- gamma-O3W: HSEsol formation energy from the elements -2.17 eV/atom [expt.: formation enthalpy = -842.7 kJ/mol (monoclinic, 298 K)]
- orthorhombic BaFe2Se3 (space group #62): vdW-DF-cx formation energy from the elements -0.86 eV/atom
- CuCrO2 (space group R-3m): BLYP rigidity modulus μ of the isotropic aggregate 55.4 GPa, aggregate Young's modulus 147 GPa, Poisson's ratio (polycrystalline average) 0.328, single-crystal elastic constant C11 195 GPa, single-crystal elastic constant C12 65.6 GPa, single-crystal elastic constant C13 116 GPa [expt.: C11 = 242 GPa (experimental value quoted from Aktas et al.)]
- pyrite-type MnTe2 (space group #205): revPBE+D3 (remark: D3 may have made this false) spin magnetic moment μ_S on the manganese atom 2.65 μ_B [expt.: ordered moment = 5 μB (pyrite, for Mn)]
- permingeatite (Cu3SbSe4): RPBE bulk modulus B 50 GPa
- hcp Tm: AM05 bulk modulus B 48 GPa [expt.: bulk modulus = 45.6 GPa (298 K)]
- B3 BeS: DFT-r2SCAN formation energy from the elements -1.23 eV/atom [expt.: formation enthalpy = -56 kcal/mol (zincblende, 298.15 K, solution calorimetry)]
- orthorhombic Nd2Te3 (space group #62), structure from r2SCAN with the rVV10 vdW correction: B3LYP (remark: 4f levels left out) theoretical E_g^dir 0.89 eV [expt.: Nd2Te3 (Th3P4 type, I-43d): band gap = 0.6 eV]
- rocksalt AgF: PBE0 unit-cell parameter a 4.992 Å [expt.: a = 4.92 Å (rocksalt, 298 K)]
- Th3P4-type La3Te4: DFT-PBE longitudinal sound speed 3.49 km s⁻¹, transverse sound velocity 1.85 km s⁻¹, Debye temperature (Θ_D) 192 K [expt.: Debye temperature = 205 K (calorimetric, low-temperature heat capacity)]
- Be2C (space group Fm-3m): BEEF-vdW rigidity modulus μ of the isotropic aggregate 239 GPa, aggregate Young's modulus 519 GPa, Poisson's ratio (polycrystalline average) 0.0859, single-crystal elastic constant C11 585 GPa, single-crystal elastic constant C12 20.7 GPa, single-crystal elastic constant C13 20.7 GPa [expt.: Young's modulus = 313.81 GPa (293 K), Poisson's ratio = 0.1 (ceramic, 298 K, hot pressed, 92% dense, 90-96% pure)]
- rhombohedral Ba3Cr2O8 (space group #166): RPBE unit-cell parameter a 5.907 Å, c 21.762 Å [expt.: a = 5.742, c = 21.387 Å (rhombohedral R-3m, hexagonal axes, 300 K, hexagonal setting, powder neutron diffraction)]
- perovskite KCoF3 (space group Pm-3m): vdW-DF3-opt2 (remark: in its own antiferromagnetic order) total magnetic moment per atom 0.00 μ_B/atom
- cubic Pb (space group #225): OFR2 cell volume per atom 30.0 Å³ per atom [expt.: volume = 30.33 Å³/atom (diffraction)]
- AlB2-type B2Ta: PBE0 Debye temperature (Θ_D) 668 K [expt.: Debye temperature = 452 K (calorimetric, low temperature, acoustic modes only convention, low-temperature heat capacity)]
- ErFeO3 orthoferrite: PBE0 cell volume per atom 11.0 Å³ per atom [expt.: volume = 11.15 Å³/atom (diffraction)]
- sodalite-type Al6Ca4O16W (space group #217): DFT-r2SCAN cell volume per atom 15.2 Å³ per atom [expt.: volume = 14.85 Å³/atom (diffraction)]
- scheelite F4LiLu: vdW-DF3-opt2 formation energy from the elements -3.86 eV/atom
- C14 Cr2Ti: r²SCAN, Reuss's bound at 300 K bulk modulus B 206 GPa [expt.: bulk modulus = 159 GPa (C14)]
- rhombohedral BiS2Tl (space group #166), structure from r2SCAN with the rVV10 vdW correction: G0W0 from HSE06 theoretical electronic band gap 0.99 eV [expt.: band gap = 0.4 eV]
- perite (BiClO2Pb): r²SCAN+rVV10 atomization energy per atom 4.03 eV/atom
- orthorhombic Ge3NiY (space group #65): vdW-DF3-opt2 cell volume per atom 17.9 Å³ per atom
- alpha-Bi2O2(SeO3) (space group Aem2): B3LYP theoretical E_g^dir 4.75 eV
- Cs2HfF6 (space group P-3m1): DFT-HSE06 highest Γ-point phonon frequency including LO-TO splitting 579 cm⁻¹
- LiGaO2 (space group Pna21): r²SCAN0 bulk modulus B 100 GPa
- wolframite-type MgO4W (space group #13): PBEsol, Reuss's bound at 300 K, on the crystal relaxed again in that bulk modulus B 135 GPa [expt.: bulk modulus = 160 GPa (wolframite, powder, high-pressure x-ray diffraction)]
- C15 NdPt2: DFT-r2SCAN unit-cell parameter a 7.757 Å [expt.: a = 7.694 Å (C15 Cu2Mg type)]
- PdSn2 (space group I41/acd): rev-vdW-DF2 cell volume per atom 22.1 Å³ per atom [expt.: volume = 21.37 Å³/atom (diffraction)]
- trigonal Br2Ti (space group #164): HSEsol spin magnetic moment μ_S on the titanium atom 1.55 μ_B
- hexagonal Ge3Sc5 (space group #193): vdW-DF2 unit-cell parameter a 8.075 Å, c 6.026 Å [expt.: a = 7.939, c = 5.883 Å (Mn5Si3 type, x-ray diffraction)]
- double perovskite La2MgO6Ti: DFT (LDA) (remark: of the electrons alone, at long wavelengths) refractive index 2.30, optical birefringence 0.0327
- Cs3As (space group P63cm): PBE+D3 unit-cell parameter a 10.776 Å, c 11.173 Å [expt.: a = 10.783, c = 11.147 Å (293 K, diffraction)]